Calculated properties

Q: What does rVV10 give for CCl3F3Si [C2/m, no. 12]?
A: The atomic volume is 20 Å3/atom.
In experiments on it, the volume is 21.24 Å³/atom (diffraction).

Task: estimate the r2SCAN+D4 result for C14H12O8S4 [P-1, no. 2].
Answer: atomic volume 11 Å3/atom
Experiment gives it a volume of 11.43 Å³/atom (100 K, diffraction).